Simulation summary

formula	symmetry	case	method	remark	result	measured
InGa2AuAs4	Pmm2	-	r2SCAN	-	density 6.385 g/cm³; mean distance to the nearest neighbour 2.493 Å; lattice constant a 4.053 Å; lattice constant b 4.061 Å; lattice constant c 11.86 Å; mean distance from the Au site to its 4 nearest neighbours 2.513 Å	-
RhSc3S6	R-3	-	r2SCAN	-	energy of formation -1.75 eV/atom	-
CoPdZn10	C2/m	-	PET-OMat-S (machine-learned potential)	-	lowest optical phonon at the zone centre (negative if imaginary) 75.32 cm⁻¹	-
PdAuIn2	P-3m1	-	r2SCAN	-	energy of formation -0.41 eV/atom	-
In2Ga3N5	R3m	-	r2SCAN	-	lowest optical phonon at the zone centre (negative if imaginary) 58.94 cm⁻¹; mean lattice thermal conductivity at 300 K 54.26 W/(m K); lattice thermal conductivity across the c axis at 300 K 66.25 W/(m K); mean lattice thermal conductivity at 300 K with a single isotope of each element 57.57 W/(m K)	-
PtPbSbO6	P312	-	r2SCAN+rVV10	-	volume 13.2 Å³/atom	-
SrCaMgTe3	C2/c	-	HSE06	-	energy of formation -1.55 eV/atom	-
Al5N2Sb3	Imm2	-	BEEF-vdW	-	density of states within about 0.2 eV of the Fermi level 0.232 states/eV per atom	-
CsCl2	C2/m	-	HSE06	-	volume 42.9 Å³/atom	-
AuCu4Sb	F-43m	-	HSEsol	without LO-TO splitting	top optical phonon 305 cm-1	-
CuAgMnSbS4	I-4	-	r2SCAN	doubtful: the cell and its end members may not have kept one structure	energy of mixing from Cu2MnSbS4 and Ag2MnSbS4 in the I-42m structure -2.844 meV/atom	-
Ca2AuN	R-3m	-	MACE-MPA-0 (machine-learned potential)	-	volume 20.7 Å³/atom	Ca2AuN (Cmcm): volume 19.89 Å³/atom (diffraction)
Cd4SnS4Te	R3m	-	PET-OMat-S (machine-learned potential)	-	lowest optical phonon at the zone centre (negative if imaginary) 18.49 cm⁻¹	-
HfCoGe2Si2	R3m	-	r2SCAN	-	resistivity from phonons at 300 K (in the basal plane) 21.86 μΩ cm; resistivity from phonons at 300 K (along c) 15.02 μΩ cm; electron-phonon coupling constant λ 0.282; electrons' mean free path at 300 K 10.52 nm	-
Rh2Ir	Immm	-	PBEsol	-	density of states within about 0.2 eV of the Fermi level 1.082 states/eV per atom; mean Fermi velocity 5.030 10⁵ m/s; shear modulus (Hill average) 198.0 GPa; Young's modulus (Hill average) 494.8 GPa; Poisson's ratio (Hill average) 0.250; longitudinal speed of sound in a polycrystal 6.069 km/s	-
Hf4Zr2TiCrN4	Imm2	-	LDA	-	density of states within about 0.4 eV of the Fermi level 0.635 states/eV per atom; largest spin moment on one atom 0.002 μB	-
LiTaO3 (lithium tantalate)	P-1	-	LDA	-	calculated band gap 4.22 eV	LiTaO3 (R3c): band gap 4.7 eV
Cd2ZnHgTe4	Pm	-	mBJ	-	mean electron mass 0.12 m_e	-
TaTiSi4	Cm	-	rev-vdW-DF2	doubtful: it includes the strain energy of another functional's geometry	energy of formation -0.09 eV/atom	-
Y4CNO2	I4/mmm	lattice parameters set to Sc4CNO2 values	OFR2	-	calculated band gap 0.00 eV	-
cubic CABB	-	biaxial ε∥ = +1.5%, (001) plane	PBEsol	without LO-TO splitting	top optical phonon 171 cm-1	unstrained Cs2AgBiBr6 (Fm-3m): highest zone-centre phonon 175 cm⁻¹ (single crystal, Raman spectroscopy at 532 nm)
SrCd3S4	P4/mmm	lattice parameters set to SrCa3S4 values	LC-ωPBE	-	calculated smallest direct gap 6.341 eV	-
Y2Ir6B	Fm-3m	-	PBEsol	without LO-TO splitting	top optical phonon 618 cm-1	-
MoO3-II	P21/m	+1.5% uniaxial strain along [001]	rVV10	-	lowest optical phonon at the zone centre (negative if imaginary) 89.18 cm⁻¹	-